Al2As2GaP (space group Imm2), (010) slab, 17.8 Å film by DFT-r2SCAN -> ionization potential 5.53 eV
intermetallic Ba2Rh (space group P-3m1) by PET-MAD-S 1.6 (machine-learned potential) -> energy of formation -0.22 eV per atom
titanium tin oxide Ti6Sn2O (space group P-3m1) by DFT-r2SCAN -> lattice constant a 5.914 Å, lattice constant c 4.765 Å, density 6.219 g/cm³, mean distance to the nearest neighbour 2.281 Å, shortest distance between two atoms 2.097 Å
AsRu2S2Sb (space group P21) by AK13 (remark: doubtful) -> mean electron mass 1.77 electron masses
hafnium zirconium nitride Hf5ZrN5 (space group C2/m), neutral O interstitial defect, 44-atom cell by DFT-HSE06 -> density of states within about 0.4 eV of the Fermi level 0.280 states/eV per atom
CdIn2O4 (cadmium indate) (space group I41/amd), Sn substitutional on Cd, 1 in 4 by DFT-HSE06 -> computed widest gap near the Fermi level 1.256 eV, computed gap between filled and empty levels 0.613 eV
Cu2Se2SiTe2Zn (space group P1) by DFT (LDA) -> computed band gap 0.25 eV
intermetallic Cu3Al5 (space group C2/m), (100) slab, 4.6 Å film by AM05 -> work function 4.09 eV
Zr2SnWS6Se2 (space group Cm) by r2SCAN+rVV10 -> mean distance from Sn to its 6 nearest neighbours 2.627 Å, mean distance from W to its 6 nearest neighbours 2.452 Å
BiTaO4 (space group P-1), Fe substituting for Ta (site 2 of 2), 25% Fe by OFR2 (remark: doubtful: the moment doesn't fit the electron count, so bands are partly filled on this k-mesh) -> computed widest gap near the Fermi level 0.402 eV, computed gap between filled and empty levels 0.000 eV [measured: undoped BiTaO4 (P-1): band gap 3.06 eV (powder, UV-vis diffuse reflectance)]
hafnium tantalum titanium selenide HfTaTi2Se8 (space group Cm) by r2SCAN+SOC (remark: doubtful: it includes the strain energy of another functional's geometry) -> energy of formation -1.25 eV per atom
F4La2S2Sr (space group I4/mmm), Bi substitutional on S, 1 in 8 by DFT-PBEsol -> substitution energy 4.85 eV
CNTi6 (space group P-31c), neutral C vacancy, 48-atom cell by r2SCAN+rVV10 (remark: doubtful: the average over energy may be far from the value at the Fermi level itself, and can even change the other way) -> density of states within about 0.4 eV of the Fermi level 0.830 states/eV per atom
intermetallic Y2Au2ZnHg2 (space group Cm) by r2SCAN+SOC (remark: doubtful: it includes the strain energy of another functional's geometry) -> energy of formation -0.66 eV per atom
intermetallic NbW2 (space group P-3m1), neutral W-on-Nb antisite, 36-atom cell by HSE12s -> density of states within about 0.4 eV of the Fermi level 0.402 states/eV per atom
GeSiN2O (space group Cc), Ga substituting for Si, 25% Ga by SCAN -> reflectance at 589 nm 7.939 %, refractive index at 589 nm 1.776, extinction coefficient at 589 nm 0.100, refractive index at 193 nm 2.334, extinction coefficient at 193 nm 0.510